Computed values

r²SCAN run on WFeB in Pnma, (210) surface (remark: on (210), next to B, Fe and W) finished: H2 dissociated-state energy with the fragments next to each other (r2SCAN meta-GGA) = -1.12 eV
r²SCAN+rVV10 run on Ni in Fm-3m finished: volume = 10.4 Å^3/atom [measured: volume 10.94 Å³/atom (diffraction)]
r²SCAN+rVV10 run on TaWTe4 in Pmn21, neutral v_W center finished: M_tot(with vacancy) − M_tot(pristine) = 0.00 Bohr magnetons
r²SCAN run on Sr2RuNbO6 in I4/m finished: highest magnetic moment on any atom = 0.63 Bohr magnetons, saturation magnetic polarisation Js = 0.09 T, spin polarization ratio at the Fermi energy (absolute value) = 100 %, energy by which FM order is favored over the best competing order = 39 meV per magnetic atom
r²SCAN run on Zr3Al2 in P42/mnm (remark: the magnetic order is undecided) finished: highest magnetic moment on any atom = 0.09 Bohr magnetons, saturation magnetic polarisation Js = 0.03 T, spin polarization ratio at the Fermi energy (absolute value) = 8 %, energy by which FM order is favored over the best competing order = 1 meV per magnetic atom
r²SCAN run on NbTe3 in Cmcm finished: volume = 27.8 Å^3/atom
r²SCAN run on BSe in R-3m finished: formation energy = -0.22 eV/atom
r²SCAN run on MnFe4SiB2(3 1 0) surface in I4/mcm finished: surface energy γ = 2.45 J/m²
r²SCAN run on ScMn2B2 in I4/mmm finished: bulk elastic modulus = 144 GPa
r²SCAN run on Cu12PtO4(PO4)3 in Cm finished: volume = 11.7 Å^3/atom
r²SCAN+rVV10 run on CuCd2GaSe2S2 in Cm finished: crystal density = 5.23 g/cm³, E_hull (compound itself excluded from the hull) = 124 meV/atom, cohesive energy of the solid = 3.27 eV/atom
r²SCAN run on Nb4AlC2 in Cmcm finished: volume = 14.0 Å^3/atom
r²SCAN+rVV10 run on Cs2SiS3(0 1 0) surface in C2/m finished: surface energy γ = 0.26 J/m²
LDA run on CoPt3Si8 in Pm-3m finished: bulk elastic modulus = 179 GPa
r²SCAN run on BaFe2Si2 in I4/mmm finished: crystal density = 4.99 g/cm³, E_hull (compound itself excluded from the hull) = 139 meV/atom, cohesive energy of the solid = 4.36 eV/atom, electronic density of states at the Fermi level N(EF) = 0.36 per eV per atom
r²SCAN run on Ta2Pd3 in I4/mmm finished: shear modulus = 73 GPa, Young's modulus (Y) = 195 GPa